formula, space group, case, functional, remark, result, experiment
rock-salt BaS, -, -, r²SCAN+rVV10, -, volume 33 Å³/atom, volume = 32.58 Å³/atom (diffraction)
Cu2HgSnTe3Se, Cm, -, r²SCAN+rVV10, -, elongation of the equilibrium morphology 1.02; flatness of the Wulff polyhedron 1.08; Wulff-shape surface energy Σγ_hkl A_hkl/ΣA_hkl 0.46 J/m²; formation energy of a 5-nanometer particle -0.094 eV atom⁻¹; particle sphericity from the Wulff construction 0.96, -
LaPdCd2, Cmcm, (113) facet, DFT-r2SCAN, -, work function φ 3.7 eV, -
monoclinic Pt3Si, -, Li interstitial defect (Li_i), DFT-r2SCAN, -, insertion voltage for a single Li atom -0.92 V; relaxation volume Ω_rel of an interstitial lithium atom 16.2 Å³; net spin moment change of the simulation cell after inserting one lithium atom 0.00 Bohr magnetons, -
Mg2Pd5Cu, Pbam, -, DFT-r2SCAN, -, volume 15 Å³/atom, -
CdSnSbP, Cc, -, DFT-r2SCAN, -, electronic contribution to the dielectric constant from r2SCAN 14.46, -
Zn16Hf7NbO32, C2/m, -, DFT-r2SCAN, the magnetic order is undecided, magnetic moment per atom 0.0 μ_B/atom, -
Li3MgMnN3, R-3, -, DFT-r2SCAN, -, maximum on-site magnetic moment 1.51 Bohr magnetons; volume magnetization μ0M 0.00 T; energetic preference for ferromagnetism over the lowest-lying alternative ordering -110 meV per magnetic atom, -